{"formula": "Au2Ag3", "sg": "C2/m", "xc": "GGA-PBEsol", "volume per atom [Å³ per atom]": 16.8}
{"formula": "Ta4Au", "sg": "Fmmm", "xc": "BEEF-vdW", "volume per atom [Å³ per atom]": 18.3}
{"formula": "ScGeNO2", "sg": "Imma", "xc": "MACE-MPA-0 (machine-learned potential)", "volume per atom [Å³ per atom]": 10.3}
{"formula": "Na3CdF6", "sg": "R3", "xc": "GGA-PBEsol", "volume per atom [Å³ per atom]": 14.2}
{"formula": "NaLiCdTiO4", "sg": "I-4", "case": "(001) plane strained biaxially by -1.5%", "xc": "CHGNet 0.3.0 (machine-learned potential)", "volume per atom [Å³ per atom]": 14.0}
{"formula": "Zn4O3S", "sg": "I-42m", "case": "pressure: 12 GPa", "xc": "BEEF-vdW", "volume per atom [Å³ per atom]": 13.0}
{"formula": "Cs2SrS2O8", "sg": "R-3m", "xc": "MACE-MPA-0 (machine-learned potential)", "volume per atom [Å³ per atom]": 17.3}
{"formula": "RbNaMgO2", "sg": "C2/c", "case": "pressure: 5 GPa", "xc": "GGA-PBEsol", "volume per atom [Å³ per atom]": 14.7}
{"formula": "ordered Al2Se1.5S1.5", "sg": "P1", "xc": "PBE0", "volume per atom [Å³ per atom]": 23.8}
{"formula": "Bi2Sb2S2TeSe3", "sg": "Cm", "xc": "r2SCAN+D3(BJ)", "volume per atom [Å³ per atom]": 28.2}
{"formula": "zinc blende AlAs", "observed": "volume = 22.67 Å³/atom (diffraction)", "xc": "GFN1-xTB (tight binding)", "volume per atom [Å³ per atom]": 21.7}
{"formula": "SnSiGe3O9", "sg": "C2", "xc": "HSE", "volume per atom [Å³ per atom]": 12.3}
{"formula": "IrCuAl4", "sg": "I422", "xc": "GGA-PBEsol", "volume per atom [Å³ per atom]": 15.0}
{"formula": "Sc2Se3", "sg": "Immm", "case": "ε_[010] = -0.5%, uniaxial", "xc": "SCAN+rVV10", "volume per atom [Å³ per atom]": 24.2}
{"formula": "ordered Hg0.5Zn0.5Se0.5S0.5", "sg": "Cc", "case": "ε_[010] = +2.4%, uniaxial", "xc": "Stillinger-Weber (force field)", "volume per atom [Å³ per atom]": 24.1}
{"formula": "ordered Ga0.5Al1.5NAs", "sg": "P3m1", "xc": "HSE", "volume per atom [Å³ per atom]": 16.3}
{"formula": "γ′-TiCo3", "case": "(001) plane strained biaxially by -1.5%", "observed": "unstrained TiCo3 (Pm-3m): volume = 11.38 Å³/atom (diffraction)", "xc": "MACE-MPA-0 (machine-learned potential)", "volume per atom [Å³ per atom]": 11.5}
{"formula": "alpha-V2O5", "sg": "Pmmn", "observed": "volume = 12.65 Å³/atom (diffraction)", "xc": "HSE06+D3(BJ)", "volume per atom [Å³ per atom]": 12.5}
{"formula": "Ge3Se2Te", "sg": "C2/c", "xc": "GGA-PBEsol", "volume per atom [Å³ per atom]": 22.9}
{"formula": "Nb2Ni3Co", "sg": "R-3m", "case": "pressure: 5 GPa", "xc": "PET-MAD-S 1.6 (machine-learned potential)", "volume per atom [Å³ per atom]": 12.3}
{"formula": "CsLiGeF6", "sg": "P312", "case": "(0001) plane strained biaxially by -1.5%", "xc": "HISS", "volume per atom [Å³ per atom]": 16.6}
{"formula": "Ru3Pt2Ni", "sg": "P4/mmm", "xc": "GGA-PBEsol", "volume per atom [Å³ per atom]": 13.4}
{"formula": "CoNi2Mn", "sg": "R-3m", "xc": "HSE", "volume per atom [Å³ per atom]": 12.4}
{"formula": "RbNa2OCl", "sg": "P4/mbm", "xc": "DFT-LDA", "volume per atom [Å³ per atom]": 21.2}